Simulation summary

* TiMo (#65), under uniaxial strain of +3% in the [001] direction, other dimensions fixed: DFT (PBE) calculated band gap 0.0 eV
* CsCl-type CaPd: DFT-LDA V/N 20 Å³ per atom
* Re2TeMoO12 (#99): SevenNet-0 (machine-learned potential) (remark: without LO-TO splitting) highest Γ-point phonon frequency 897 1/cm
* In3GaTeSe3 (#156): PBE+D3(BJ) (remark: without LO-TO splitting) highest Γ-point phonon frequency 247 1/cm
* LaTaO4 (#115): r2SCAN meta-GGA V/N 13 Å³ per atom [lab value: LaTaO4 (Cmc21): volume 13.72 Å³/atom (diffraction)]
* Ga3PAs2 (#9): revPBE formation energy -0.4 eV/atom
* Na2Zn3Te4 (P-43m), +1% biaxial strain in the (111) plane: DFT-LDA a-axis length 6.355 Å, D_calc 4.872 g cm⁻³, avg. NN distance r_NN 2.729 Å, minimum distance from Na to its nearest neighbors 2.723 Å, d_max from Na to its first coordination shell 2.812 Å, out-of-plane strain ε_⊥ for the (111) orientation -1.620 %
* spinel CdAl2O4, uniaxial strain ∥ [001]: +1.6%: HSE06@PBE calculated band gap 4.4 eV
* ScBi2SbS6 (#160): PBE+D3(BJ) formation energy -0.8 eV/atom
* zincblende GaAs (#216), -0.8% (001) biaxial strain: HSE06@PBE calculated E_g (direct) 0.914 eV [lab value: unstrained GaAs (zincblende, F-43m): band gap 1.42 eV (300 K, spectroscopic ellipsometry)]
* Hf2ZrSnO8 (#160): r2SCAN meta-GGA calculated band gap 3.0 eV
* Al3FeCo2Ni2 (I4mm), -0.8% uniaxial strain along [100]: EAM (force field) E(ε) − E(0) 0.327 meV per atom, uniaxial stress σ (positive in tension) -1.045 GPa
* Pt3TeS2Se3, sheet, +2% biaxial strain in its plane: GFN1-xTB (tight binding) calculated E_g (direct) 1.078 eV
* CoPtSi4 (#123): MACE-MPA-0 (machine-learned potential) (remark: without LO-TO splitting) highest Γ-point phonon frequency 336 1/cm
* Pb2SnSeTe2 (P-3m1): DFT (PBE) (remark: doubtful) harmonic average of the effective mass of holes over crystal directions 0.109 mₑ
* FeTe, freestanding sheet: DFT (PBE) avg. NN distance r_NN 2.568 Å, separation of the outermost nuclei along the surface normal 3.673 Å, a-axis length 3.617 Å, Te-site bond length averaged over the 4 nearest neighbours 2.577 Å